Calculated properties

## AuBiPF (P3m1, no. 156)
revPBE+D3(BJ) results
calculated energy gap: 0.00 eV

## SrNbO2Te (P4/mmm, no. 123)
rSCAN results
remark: doubtful: it includes the strain energy of another functional's geometry
formation energy: -1.89 eV/atom

## β-silicon nitride (P63/m, no. 176), initial structure: P63
non-SCC DFTB (tight binding) results
volume: 10.5 Å^3/atom
experiment: volume = 10.40 Å³/atom (295 K, diffraction)

## YSc2GaN4 (R3m, no. 160)
DFT-PBE results
formation energy: -1.32 eV/atom

## Cs3CoBr5 (I4/mcm, no. 140)
rSCAN results
magnetic moment per atom: 0.33 μB per atom

## ZrTi3O8 (P2, no. 3), uniaxial [001] strain of -1.6%
GFN1-xTB (tight binding) results
remark: doubtful
effective mass of electrons: 4.90 m_0

## Sn3ZnO4 (P-1, no. 2)
r2SCAN+D3(BJ)-ATM results
hole effective mass mh* harmonically averaged over directions: 0.961 m_0
ΔE relative to the Pmm2 ordered structure (35% unlike pairs): -9.290 meV atom⁻¹

## boron phosphide (P-6m2, no. 187)
hybrid DFT (HSE06) results
calculated energy gap: 1.12 eV
experiment: BP (adamantine, F-43m): band gap = 2.0 eV (300 K)

## HfTa (Cmmm), +1.5% shear strain between [001] and [010]
DFT-PBE results
average nearest-neighbour interatomic distance: 2.952 Å
shortest Ta–neighbor distance in the first coordination shell: 2.952 Å
maximum distance from Ta to its first-shell neighbors: 2.969 Å

## Pb4SnSe5 (I4/mmm, no. 139), +3% biaxial (001) strain at constant perpendicular cell length
hybrid DFT (HSE06) results
calculated direct band gap: 0.516 eV

## Cu2CoSnTe4 (C2)
PET-OMat-S (machine-learned potential) results
volume: 28.2 Å^3/atom

## HfMoN2 (P-6m2, no. 187)
DFT-PBE results
D(E) averaged from about 0.2 eV below to about 0.2 eV above EF: 0.422 states/eV per atom
⟨vF⟩: 4.915 10⁵ m/s

## NbZrCN (R3m, no. 160), under 10 GPa pressure
DFT-PBE results
volume: 11.4 Å^3/atom

## Sr3PCl3 (Pm-3m)
PET-OMat-S+D3(BJ) (machine-learned potential) results
volume: 30.6 Å^3/atom

## MoSSe (P-6m2, no. 187), biaxially strained by +3.6% in the (0001) plane
PBE+D3(BJ) results
E_strain: 33.92 meV atom⁻¹
direction-averaged in-plane stress σip (positive for tension): 7.940 GPa

## BiSbS3 (C2/m, no. 12)
PBE+D3(BJ) results
volume: 24.1 Å^3/atom

## GeSnO4 (P21/c), +0.8% biaxial strain in the (001) plane
rigid-ion Morse (force field) results
lowest ω_opt(Γ) (< 0 if imaginary): 154.4 cm⁻¹

## CoPt2NiSi4 (Pm)
PET-OMat-S (machine-learned potential) results
formation energy: -0.60 eV/atom

## IrRhAl2 (P4/mmm, no. 123)
DFT (r2SCAN) results
D(E) averaged from about 0.2 eV below to about 0.2 eV above EF: 0.271 states/eV per atom
⟨vF⟩: 4.644 10⁵ m/s

## Nb3AlC2 (P63/mmc, no. 194)
MACE-MPA-0 (machine-learned potential) results
volume: 13.7 Å^3/atom

## NbWSn2S8 (Cm), +1% uniaxial strain along [100]
PBE+D3(BJ) results
maximum distance from W to its first-shell neighbors: 2.441 Å
average strain perpendicular to the loading direction: -0.186 %

## InGaAlP3 (Imm2, no. 44)
MS2 results
calculated energy gap: 1.84 eV

## ScGa3O6 (Cm, no. 8)
DFT-PBEsol results
unit-cell parameter a: 12.54 Å
b: 3.109 Å
cell length c: 5.885 Å
D_calc: 5.205 g/cm³
average nearest-neighbour interatomic distance: 1.879 Å
lattice angle β of the conventional cell: 103.2 °

## β-mercuric sulfide (F-43m, no. 216)
DFT-PBE results
volume: 27.1 Å^3/atom
experiment: volume = 25.05 Å³/atom (diffraction)

## HfTi5N6 (P-1)
r2SCAN+SOC results
remark: doubtful: it includes the strain energy of another functional's geometry
formation energy: -1.93 eV/atom

## Mg7CuO8 (P2/m, no. 10)
DFT-PBE results
magnetic moment per atom: 0.06 μB per atom

## InScO3 (P3m1, no. 156), biaxially strained by +1.2% in the (11-20) plane
DFT (r2SCAN) results
E_strain: 1.906 meV atom⁻¹
direction-averaged in-plane stress σip (positive for tension): 2.412 GPa

## MgHg2S2Se (P3m1)
DFT-PBEsol results
remark: without LO-TO splitting
ω_max(Γ): 310 cm⁻¹

## monoclinic Cr3Se4 (C2/m, no. 12), uniaxial [010] strain of +1%
MS2 results
D(E) averaged from about 0.2 eV below to about 0.2 eV above EF: 0.261 states/eV per atom
spin polarization near the Fermi level: 77.99 %
maximum site-projected spin moment: 3.485 μ_B
E_strain: 0.618 meV atom⁻¹
applied uniaxial stress (σ > 0 for tension): 1.056 GPa
experiment: unstrained Cr3Se4 (C2/m): ordered moment = 3 μB (for Cr, 4.2 K, Cr II site)

## TiSiO4 (Cmmm)
DFT-PBE results
effective mass of electrons: 0.83 m_0

## Cs3ScBr6 (Fm-3m)
DFT-PBEsol results
remark: doubtful
hole effective mass mh* harmonically averaged over directions: 2.361 m_0

## ZnSnO2 (I4mm, no. 107)
DFT (LDA) results
elastic stiffness c44: 27.16 GPa